Simulation summary

crystal, space group, case, method, remark, result, measured
Cs2Co2O5, Cmc21, -, r2SCAN+U, -, average volume per atom 20.8 Å³/atom, -
K3WN3, Cmcm, -, DFT (r2SCAN), -, ΔHf -0.59 eV per atom, -
KSi, P-43n, -, DFT (r2SCAN), -, calculated band gap Eg 1.60 eV, -
NiSb2O6, P42/mnm, -, DFT (r2SCAN), -, ΔHf -1.52 eV per atom, -
ZrNbVB6, P6mm, -, DFT (PBE), -, density ρ 6.07 g/cc; E_compound − E_competing phases 18 meV atom⁻¹; E_coh per atom 7.04 eV per atom; N(EF) 0.29 per eV per atom, -
U3As2N3, P3m1, -, DFT (r2SCAN), -, average volume per atom 17.2 Å³/atom, -
BBr3, P63/m, -, r2SCAN+D4, -, net spin moment 0.00 μB/atom, -
Li2SrCa2O4, P63/mmc, -, DFT (r2SCAN), -, density ρ 3.60 g/cc; E_compound − E_competing phases 47 meV atom⁻¹; E_coh per atom 4.98 eV per atom, -
SrMnCoP2, P4/nmm, -, DFT (r2SCAN), the magnetic order is undecided, net spin moment 0.13 μB/atom, -
Li2Cu2HfSe4, P222, -, DFT (PBE), -, density ρ 5.16 g/cc; E_compound − E_competing phases 68 meV atom⁻¹; E_coh per atom 3.86 eV per atom, -
BaAu7As, Pmmn, -, DFT (r2SCAN), -, average volume per atom 21.0 Å³/atom, -
Li10Cu2BN5, P-3m1, -, DFT (r2SCAN), -, average volume per atom 11.1 Å³/atom, -
Fe6ZnAs, Fm-3m, -, DFT (r2SCAN), -, density ρ 8.01 g/cc; E_compound − E_competing phases 39 meV atom⁻¹; E_coh per atom 4.07 eV per atom; N(EF) 0.47 per eV per atom, -
LaPt2Si2, P4/nmm, -, DFT (r2SCAN), -, density ρ 10.63 g/cc; E_compound − E_competing phases 47 meV atom⁻¹; E_coh per atom 6.07 eV per atom; N(EF) 0.46 per eV per atom, -
CoOsF6, P-1, -, r2SCAN+U, -, net spin moment 0.00 μB/atom, -
Cs2RhPb4, I4/mcm, -, DFT (r2SCAN), -, net spin moment 0.00 μB/atom, -
SrGa2Se4, Ama2, -, r2SCAN+D3, -, ΔHf -1.24 eV per atom, -
Rb6C36ClF5, Pm, -, r2SCAN+rVV10, -, ΔHf -0.68 eV per atom, -
Na2CdTe, Fm-3m, -, r2SCAN+rVV10, -, compression modulus 23 GPa, -
Tb2RhSn2, C2/m, -, DFT (PBE), -, density ρ 8.93 g/cc; N(EF) 0.53 per eV per atom, -
K2MoCl6, I4/mmm, -, hybrid DFT (HSE06), -, calculated band gap Eg 1.45 eV, -
TaW3C, P4/nmm, ISPIN = 1, DFT (r2SCAN), -, density ρ 17.60 g/cc; E_coh per atom 8.17 eV per atom; N(EF) 0.36 per eV per atom, -
As2O3, Fdd2, -, DD-r2SCANH with spin-orbit coupling, -, calculated band gap Eg 5.69 eV, "As2O3 (monoclinic, P21/c): band gap 4.0 eV"
LiCaFeF6, P42nm, -, DFT (r2SCAN), the magnetic order is undecided, maximum on-site magnetic moment 4.04 μ_B; saturation magnetisation μ_0M_s 0.52 T; magnetic energy difference ΔE = E_other − EFM (lowest-energy other order) 0.0 meV per magnetic atom, -
TlBiGe3Te5, R3m, -, r2SCAN+rVV10, -, net spin moment 0.00 μB/atom, -
BaPt2Zn3, P6/mmm, -, DFT (r2SCAN), -, average volume per atom 19.6 Å³/atom, -
Ta5Pt2Ge, I4/mcm, -, DFT (r2SCAN), -, ΔHf -0.44 eV per atom, -
FeO, I-4m2, start: HSE06, G0W0@HSE06, -, "G₀W₀(HSE06) fundamental gap 1.67 eV; spin-conserving Eg^dir (G0W0/HSE06) 1.95 eV; splitting between majority- and minority-spin conduction band edges in HSE06-based G0W0 0.00 eV; VBM spin splitting (G0W0, HSE06 starting point) 0.00 eV", -
CsAuI2, I41/amd, -, DFT (r2SCAN), -, calculated band gap Eg 2.82 eV, -
Li2FeSiO4, P21/m, -, r2SCAN+U, -, average volume per atom 9.5 Å³/atom, Li2FeSiO4 (Pmn21): volume 10.44 Å³/atom (diffraction)
LiAsO3, R3c, -, r2SCANh, -, net spin moment 0.00 μB/atom, -
Ba2AcTaO6, C2/m, -, hybrid DFT (HSE06), -, calculated smallest valence-to-conduction band separation at the same k-point 5.24 eV, -